DFT results

ordered Hf<sub>0.5</sub>Zr<sub>0.5</sub>Ge<sub>0.5</sub>Si<sub>0.5</sub>O<sub>4</sub> (#82) was studied in PBEsol, where its formation energy equals -2.91 eV per atom.

HfSiO<sub>4</sub> (#109) was studied in LAK (remark: doubtful: it includes the strain energy of another functional's geometry), where its formation energy equals -3.21 eV per atom. Experimentally, HfSiO4 (hafnon (zircon structure), I41/amd) has a formation enthalpy of -2050.6 kJ/mol, or -3.5422 eV/atom (298 K, drop solution calorimetry).

RuZrN<sub>2</sub> (#166) was studied in PET-OMat-S (machine-learned potential), where its formation energy equals -0.77 eV per atom.

Within LAK, Ba2FeTaO6 (P4/mmm) (remark: doubtful: it includes the strain energy of another functional's geometry) is found to have a formation energy of -2.93 eV per atom.

Within r2SCAN, ordered In<sub>0.5</sub>Ga<sub>0.25</sub>Al<sub>0.25</sub>Sb (#121) is found to have a formation energy of -0.23 eV per atom.

Within r2SCAN, ordered PdPtGe<sub>0.5</sub>Si<sub>1.5</sub> (#6) (remark: doubtful: it includes the strain energy of another functional's geometry) is found to have a formation energy of -0.57 eV per atom.

Within WC, ordered Hf<sub>0.25</sub>Zr<sub>0.5</sub>Ti<sub>0.25</sub>O<sub>2</sub> (#21) is found to have a formation energy of -3.48 eV per atom.

CoScTeSe (#156) was studied in BLYP (remark: doubtful: it includes the strain energy of another functional's geometry), where its formation energy equals -0.52 eV per atom.

Within PET-OMat-S (machine-learned potential), NiCoFe<sub>2</sub> (#44) is found to have a formation energy of 0.04 eV per atom.

Within PBEsol, Zn<sub>3</sub>Cd<sub>2</sub>MgO<sub>6</sub> (#8) is found to have a formation energy of -1.48 eV per atom.

A freestanding sheet of BiSb<sub>3</sub>O<sub>2</sub>S<sub>4</sub> was studied in SevenNet-l3i5 (machine-learned potential), where its formation energy equals -0.58 eV per atom.

Within LDA, CuH<sub>2</sub> (#136) is found to have a formation energy of 0.13 eV per atom.

Within PBEsol, ordered AlP<sub>0.5</sub>As<sub>0.5</sub> (#156) (remark: doubtful: it includes the strain energy of another functional's geometry) is found to have a formation energy of -0.49 eV per atom.

Hf3ZrAu6In6 (I-42m) was studied in r2SCAN, where its formation energy equals -0.33 eV per atom.

AuAgK<sub>4</sub>P<sub>2</sub> (#12) was studied in PBE+D3(BJ), where its formation energy equals -0.45 eV per atom.

Within PBEsol, PtTe2 (P-3m1) (remark: doubtful: it includes the strain energy of another functional's geometry) is found to have a formation energy of -0.41 eV per atom. In experiments on it, the formation enthalpy is -81 kJ/mol (powder, 298.15 K, calorimetry).

Al<sub>9</sub>Sr<sub>5</sub> (#166) was studied in PBE+D3 (remark: doubtful: it includes the strain energy of another functional's geometry), where its formation energy equals -0.29 eV per atom.

Hf<sub>4</sub>SnSrBa<sub>2</sub>O<sub>12</sub> (#139) was studied in PBEsol (remark: doubtful: it includes the strain energy of another functional's geometry), where its formation energy equals -3.15 eV per atom.

ordered AlSb<sub>0.5</sub>As<sub>0.5</sub> (#115) was studied in SCAN, where its formation energy equals -0.38 eV per atom.

A sheet of SnPtS4 (P2/m) (1 layer) was studied in MACE-MPA-0+D3(BJ) (machine-learned potential), where its formation energy equals -0.38 eV per atom.

Within r2SCAN, Al4B2O (Cm) is found to have a formation energy of -0.39 eV per atom.

Within LDA, ordered In<sub>0.625</sub>Ga<sub>0.125</sub>Al<sub>0.25</sub>Sb (#44) is found to have a formation energy of -0.09 eV per atom.

Within r2SCAN, Co<sub>3</sub>Ti<sub>3</sub>SiGe<sub>2</sub> (#174) (remark: doubtful: it includes the strain energy of another functional's geometry) is found to have a formation energy of -0.62 eV per atom.

A freestanding sheet of Ga<sub>3</sub>Te<sub>2</sub>Se (#8) (1L nanosheet) was studied in r2SCAN+D3(BJ) (remark: doubtful: it includes the strain energy of another functional's geometry), where its formation energy equals -0.43 eV per atom.